{"formula": "wurtzite gallium arsenide", "sg": "P6_3mc, no. 186", "case": "(10-10) surface, 3.5-Å-thick slab", "xc": "PBE0@PBE", "calculated band gap [eV]": 3.14, "measured": "bulk GaAs (sphalerite, F-43m): band gap = 1.42 eV (298 K)"}
{"formula": "cubic molybdenum trioxide", "xc": "DFT-PBE", "calculated band gap [eV]": 0.00, "measured": "MoO3 (Pnma): optical gap = 3.05 eV (approximate)"}
{"formula": "SiGeN2O", "sg": "P2_1, no. 4", "case": "(100) surface, 4.8-Å-thick slab", "xc": "HSE06@PBE", "calculated band gap [eV]": 3.96}
{"formula": "cobalt disilicide (CoSi2)", "case": "thin film exposing the (111) face, around 9 angstroms thick, outermost silicon swapped out for iron", "xc": "DFT-PBE", "calculated band gap [eV]": 0.00}
{"formula": "SnSSe", "sg": "P3m1, no. 156", "case": "two-dimensional (2D) nanosheet, 2-layer-thick film", "xc": "PBE+D3(BJ)", "calculated band gap [eV]": 0.84, "measured": "SnSSe (alloy, P-3m1): band gap = 1.59 eV (nanostructure, diffuse reflectance)"}
{"formula": "hafnium oxysulfide (HfOS)", "sg": "P2_13, no. 198", "case": "(001) surface, 8.4-Å-thick slab", "xc": "DFT-PBEsol", "calculated band gap [eV]": 2.12}
{"formula": "GeCSi2O8", "sg": "P3, no. 143", "xc": "hybrid DFT (HSE06)", "calculated band gap [eV]": 6.05}
{"formula": "BaPtZnGa", "sg": "R3m, no. 160", "case": "(11-20) surface, 4.4-Å-thick slab", "xc": "DFT (LDA)", "calculated band gap [eV]": 0.00}
{"formula": "ordered Al0.25Ga0.75N", "sg": "P-43m, no. 215", "xc": "GW (G0W0 from PBE)", "calculated band gap [eV]": 3.66, "measured": "Al0.25Ga0.75N (alloy, P63mc): band gap = 3.95 eV (film, 106 nm, 300 K, spectroscopic ellipsometry)"}
{"formula": "chromium(III) oxychloride (CrOCl)", "case": "two-dimensional (2D) nanosheet", "xc": "DFT-PBEsol", "calculated band gap [eV]": 0.64}
{"formula": "rocksalt lithium bromide", "xc": "GW (G0W0 from PBE)", "calculated band gap [eV]": 7.32, "measured": "band gap = 7.6 eV"}
{"formula": "ordered SnS0.5Se1.5", "sg": "P2/m, no. 10", "xc": "PBEsol+D3(BJ)", "calculated band gap [eV]": 0.46}
{"formula": "gallium(II) sulfide (GaS)", "sg": "R-3m, no. 166", "case": "two-dimensional (2D) nanosheet, 1 monolayer", "xc": "HSE06@PBE", "calculated band gap [eV]": 3.45, "measured": "GaS (3-layer polytype, R-3m): band gap = 2.55 eV (film, room-temperature photoluminescence)"}
{"formula": "Al2NP", "sg": "P3m1", "case": "(11-20) surface, 7.0 Å film", "xc": "HSEsol", "calculated band gap [eV]": 2.34}
{"formula": "zinc telluride (ZnTe)", "case": "thin film exposing the (10-10) face, ~11 Å thick", "xc": "DFT-PBEsol", "calculated band gap [eV]": 1.66}
{"formula": "InAlO3", "sg": "R3, no. 146", "xc": "DFT (r2SCAN)", "calculated band gap [eV]": 3.09}